DFT results

formula, space group, system, lab value, theory, result
Ag3MgLi (001), "P4/mmm, no. 123", slab: large, -, r²SCAN, r2SCAN-calculated oxygen adsorption energy ΔE_O -1.644 eV
MoMg3N4, "Pmn2_1, no. 31", -, -, HSE, computed direct band gap 4.33 eV
Al2GaN3, "Cmc2_1, no. 36", -, -, r2SCAN+rVV10, density 4.29 g/cm³; formation energy ΔEcp relative to the most competing phases 2 meV per atom; E_coh 5.51 eV per atom
Al2Cu3Sc, "P6_3/mmc, no. 194", -, -, "r2SCAN, from the Fermi surface", ⟨ħω_p⟩ 4.73 eV
orthorhombic W3Y2O12, -, lithium in an interstitial position, -, "r2SCAN, against HSE06's band edges", acceptor transition level relative to the valence band maximum 5.80 eV
LiCdGe, P21/c, (10-2) surface, -, r²SCAN, ionization potential 3.66 eV
Sc6Pt5, I4/mmm, (001) surface, -, r2SCAN+rVV10, work function 3.80 eV
MgSb2Te4, R-3m, -, -, r²SCAN, average volume per atom 32.2 Å³/atom
Nb3MnS6, "P6_322, no. 182", -, -, r²SCAN, shear modulus 52 GPa; Young modulus 127 GPa
NaZnP, P63/mmc, -, -, r²SCAN, formation energy -0.55 eV per atom
Na3AsSe3, "P2_13, no. 198", -, -, HSE, computed direct band gap 2.88 eV; computed band gap in the presence of spin-orbit coupling 2.74 eV
Na2UW2O10, P-1, -, volume = 13.53 Å³/atom (diffraction), r²SCAN, average volume per atom 13.6 Å³/atom